Computed values

r2SCAN+rVV10 gives monoclinic Br3CoSn3 in #11 a heat of formation of -0.3 eV per atom. hybrid DFT (HSE06) gives InAlO3 in C2/m (remark: or more) a min[E_CB2(k) − E_CB1(k)] for k near the CBM (HSE06) of 3 eV. DFT (r2SCAN) gives tetragonal Al2Au2Pr(112) surface in #129 (remark: on (112), nearest to Al) a r2SCAN dissociative adsorption energy of NH3 (adjacent fragments) of -1.84 eV. DFT (r2SCAN) predicts that monoclinic Hf3NiS6 in #11 has a heat of formation of -1.6 eV per atom. DFT (r2SCAN) predicts that interstitial He in YTi5Pt5AuSnGe5 in Pmm2 has an Eb of one added He atom of -1.01 eV, a relaxation volume of one He interstitial of 2.9 Å³ and a change in total cell magnetisation on addition of one helium atom of 0.00 Bohr magnetons. r2SCAN+rVV10 gives orthorhombic Ba2F6Pd in #64 a magnetic moment per atom of 0.0 μB/atom. hybrid DFT (HSE06) gives trigonal B4N2O3 in #157 a computed band gap of 5.2 eV. r2SCAN+U gives Sb4SiSe4S4 in F-43m a bulk modulus B0 of 40 GPa. DFT (r2SCAN) gives tetragonal Ag2BiO4 in #88 (remark: the magnetic order is undecided) a magnetic moment per atom of 0.1 μB/atom. the study of a defect (r2SCAN, against HSE06's band edges, with one trapped carrier's self-interaction removed) predicts that the H_i defect in tetragonal Mg2O3Zn in #139 has an E_f(defect) at EF = (EV + EC)/2 for the most favorable chemical potentials of 1.92 eV. DFT (r2SCAN) predicts that monoclinic Ag10FO16P4Ru in #5 (remark: the magnetic order is undecided) has a magnetic moment per atom of 0.1 μB/atom. DFT (r2SCAN) gives NbRuSi2 in Pbam (elements: metals) a lowest antisite pair formation energy of 2.17 eV. When Ni2In (P63/mmc) is measured, the volume is 13.56 Å³/atom (diffraction). DFT-PBEsol predicts that hexagonal Ni2In in P63/mmc has a V/N of 13 Å³ per atom. DFT (r2SCAN) gives orthorhombic CoMnSc in #74 a bulk modulus B0 of 106 GPa. DFT-PBEsol gives β-Mn-type CMo3Re2 a V/N of 13 Å³ per atom. As measured, PbO (P4/nmm) has a band gap of 1.94 eV (an indirect gap, at 300 K, by optical absorption, on a single crystal). hybrid DFT (HSE06) gives orthorhombic lead(II) oxide in #72 a computed band gap of 2.9 eV.